Computed values

- tetragonal TiTaW2Mo4 (P4/mmm), +0.75% biaxial strain in the (001) plane: DFT (LDA) calculated VBM–CBM gap 0.00 eV
- tetragonal Hf2Sn2PI (P4mm): DFT-PBE single-crystal elastic constant C44 13.31 GPa
- CSi5N8 (I-4): PET-MAD-S 1.6 (machine-learned potential) (remark: without LO-TO splitting) highest phonon wavenumber at q = 0 (without LO–TO splitting) 1001 cm^-1
- Ge4NH4Br, 2D form: DFT-PBE (remark: doubtful) CBM depth below vacuum 3.14 eV
- tetragonal PbVO3 (P4mm), -0.8% biaxial strain in the (110) plane: DFT-r2SCAN total magnetic moment per atom 0.20 μB per atom
- orthorhombic Ba3CdSn4O12 (Pmm2), on the lattice of Ba3SrSn4O12: DFT-PBEsol (remark: doubtful) calculated VBM–CBM gap 0.93 eV
- orthorhombic NiP2 (Pnnm): PET-OMat-S (machine-learned potential) V/N 13.9 Å3/atom [lab value: NiP2 (C2/c): volume = 14.50 Å³/atom (diffraction)]
- tetragonal Hf2Cd (I4/mmm): PET-OMat-S (machine-learned potential) (remark: without LO-TO splitting) highest phonon wavenumber at q = 0 (without LO–TO splitting) 142 cm^-1
- rhombohedral ScF3 (R-3c): DFT-PBEsol static dielectric constant κ 8.1
- tetragonal RbMnSb (P4/nmm): DFT-PBEsol density 4.909 g/cm³, mean nearest-neighbor separation 2.999 Å, lattice parameter along the a axis 4.562 Å, c lattice constant 8.522 Å, average Rb-site bond length (18 nearest neighbors) 4.027 Å [lab value: a = 4.733, c = 8.464 Å (diffraction)]
- cubic CaCl2 (Fm-3m), +2% biaxial strain in the (001) plane: HSE06+D3(BJ) calculated direct gap Eg,dir 6.172 eV [lab value: unstrained CaCl2 (Pnnm): band gap = 10.5 eV (single crystal, XPS and quantum yield)]
- trigonal ordered Hg0.5Zn0.5S (P3m1), at 2 GPa: HSE06@PBE calculated VBM–CBM gap 1.52 eV
- monoclinic TiMoN2 (Cc): optB88-vdW mean density of states in a window of roughly ±0.4 eV centred on EF 0.410 states/eV per atom
- orthorhombic Pb2ZrTiO6 (Amm2): PBE0 calculated direct gap Eg,dir 4.040 eV
- orthorhombic AuTe2I (Pmma), -0.8% uniaxial strain along [010]: DFT-r2SCAN calculated VBM–CBM gap 0.00 eV
- NaSrIn3P4 (P-43m): DFT-HSE06 calculated direct gap Eg,dir 0.973 eV
- 2H-GaSb: DFT-r2SCAN ΔEf -0.22 eV/atom [lab value: GaSb (zincblende, F-43m): formation enthalpy = -44 kJ/mol, or -0.228 eV/atom (298 K)]
- trigonal VWSe2Te2 (P3m1), on the lattice of NbWSe2Te2: DFT-r2SCAN calculated VBM–CBM gap 0.00 eV
- tetragonal Pb2AlNbO6 (P4/mmm), +3% uniaxial strain along [110], other dimensions held: DFT-PBE mean nearest-neighbor separation 2.125 Å, shortest Al nearest-neighbour distance 1.954 Å, first-shell Al bond distance (max.) 2.023 Å
- Ga2AlAs3 (P3m1): DFT-PBE density 4.538 g/cm³, mean nearest-neighbor separation 2.490 Å, lattice parameter along the a axis 4.072 Å, c lattice constant 9.970 Å, average Ga-site bond length (4 nearest neighbors) 2.497 Å
- MoSiC2 (P63mc), -1% biaxial strain in the (0001) plane: PW91 calculated VBM–CBM gap 0.00 eV
- HfVSe2Te2, sheet, -2% uniaxial strain along a shortest lattice vector: DFT-PBE (remark: doubtful) WF 5.13 eV
- tetragonal PbSnO3 (P4mm): DFT-PBEsol (remark: doubtful) directionally averaged hole effective mass (harmonic mean) 1.670 mₑ
- RuCoNi2Al5 (Pmm2): RPBE mean density of states in a window of roughly ±0.2 eV centred on EF 0.712 states/eV per atom, spin polarization around the Fermi energy -16.66 %, highest spin magnetic moment among all atomic sites 1.078 μ_B
- orthorhombic ordered Sc0.5Al0.5N (Pna2_1): DFT-PBEsol V/N 11.9 Å3/atom
- TaMo2 (I4/mmm): DFT-PBEsol min. optical phonon freq. at Γ (imag. as negative) 168.0 cm^-1
- trigonal ordered Si0.5Ge0.5 (P3m1), +3.6% uniaxial strain along [11-20]: DFT-PBE energy relative to the unstrained structure 11.72 meV atom⁻¹, applied uniaxial stress (σ > 0 for tension) 4.517 GPa
- Hf2PtGa (Pmmm): DFT (LDA) (remark: doubtful: it includes the strain energy of another functional's geometry) ΔEf -0.69 eV/atom
- orthorhombic SnSi5C4Ge2 (Pmm2): GFN1-xTB (tight binding) V/N 14.7 Å3/atom
- SnO2 (Fd-3m), at 1.5 GPa: DFT-PBE (remark: doubtful) directionally averaged hole effective mass (harmonic mean) 3.164 mₑ
- InSe, 2D form, +3% biaxial strain in its plane: DFT-PBE CBM depth below vacuum 4.89 eV
- tetragonal CrMoO6 (P4/mmm): SevenNet-0 (machine-learned potential) (remark: without LO-TO splitting) highest phonon wavenumber at q = 0 (without LO–TO splitting) 630 cm^-1